Simulation summary

## CsBi₄Te₆ (C2/m, no. 12)
DFT (PBEsol) results
E_f: -0.4 eV per atom

## PdCrO₂ delafossite
LDA, Reuss's bound, as under hydrostatic pressure results
bulk modulus K: 167 GPa

## Mn₁₅Si₂₆ (I4̄2d, no. 122)
vdW-DF3-opt2 results
E_f: -0.4 eV per atom

## SrMg₃SiN₄ (I4₁/a, no. 88)
r2SCAN+rVV10 results
energy of cohesion: 4.72 eV per atom

## Mn₃Ta₂O₈ (I4₁/a, no. 88), based on the r²SCAN + U crystal structure
r2SCANh results
calculated electronic band gap: 3.4 eV

## K4Nb2S11 (Pca21)
DFT (PBE) results
E_f: -0.9 eV per atom

## EuVO4 (I41/amd)
BEEF-vdW results
magnetic moment per atom: 1.0 Bohr magnetons per atom

## dolomite CaMg(CO3)2 (R-3)
PET-OMAD, Reuss's bound at 300 K, on a structure that the potential relaxed and DFT didn't results
bulk modulus K: 87 GPa
lab value: bulk modulus 90.7 GPa (dolomite, ordered, powder, 298 K, high-pressure synchrotron X-ray diffraction)

## Na₃AlF₆ (P2₁/c, no. 14)
BLYP results
optical permittivity ε_opt: 1.86

## alpha-BiB₃O₆
rev-vdW-DF2 results
effective isotropic shear modulus μ: 30.1 GPa
effective isotropic Young modulus Y: 74.3 GPa
isotropic Poisson's ratio: 0.234
c11: 214 GPa
c12: 62.9 GPa
c13: 65.2 GPa

## CaMg2Bi2 (P-3m1)
optB88-vdW results
a: 4.759 Å
lattice constant c: 7.665 Å
lab value: a = 4.73, c = 7.68 Å (diffraction)

## Sr₄V₂O₄(Se₂O₅)(SeO₃)₄ (Fdd2, no. 43)
revPBE+D3 results
E_f: -1.7 eV per atom

## triclinic CuWO₄
BLYP results
remark: in its own antiferromagnetic order
magnetic moment per atom: 0.0 Bohr magnetons per atom

## ZnS2 (Pa-3)
LAK results
a: 6.031 Å
lab value: a = 5.954 Å (pyrite, synthesized under high pressure)

## InNbO₄ (P2/c, no. 13)
MS2 results
bulk modulus K: 176 GPa
lab value: bulk modulus 179 GPa (powder, synchrotron X-ray diffraction under pressure)

## K2SiO3 (P21/c)
SCAN results
a: 6.238 Å
lattice constant b: 12.709 Å
lattice constant c: 15.679 Å
lattice angle β: 107.25 deg

## EuOs4Sb12 (Im-3)
r2SCANh results
spin magnetic moment μ_S on the europium atom: 6.94 μB
spin magnetic moment μ_S on the osmium atom: 0.00 μB

## InI (Cmcm, no. 63), r2SCAN+rVV10 optimized structure
r2SCAN+rVV10 with independent particles and HSE06's gap results
optical permittivity ε_opt: 8.94
lab value: electronic permittivity 7.7

## rock-salt RbH (Fm-3m)
DFT (PBEsol) results
a: 5.927 Å
lab value: a = 6.036 Å (X-ray powder diffraction)

## Nd3Ni13B2 (P6/mmm)
PBE+D3 results
volume per atom: 13 Å³ per atom
lab value: volume 13.14 Å³/atom (diffraction)

## Tl2Te (C2/c)
DFT (PBE) results
a: 16.271 Å
lattice constant b: 9.199 Å
lattice constant c: 32.271 Å
lattice angle β: 98.54 deg

## Pd₂HfIn (Fm3̄m, no. 225)
DFT (r2SCAN) results
energy of cohesion: 4.97 eV per atom

## B20 PtAl (P2₁3, no. 198)
MS2 results
a: 4.862 Å
lab value: a = 4.864 Å (cubic chiral B20 (FeSi type), 300 K, powder XRD)

## Li(H₂SeO₃)(HSeO₃) (Pc, no. 7)
RPBE results
remark: it relaxed far from the starting structure
a: 6.053 Å
lattice constant b: 10.372 Å
lattice constant c: 8.715 Å
lattice angle β: 127.21 deg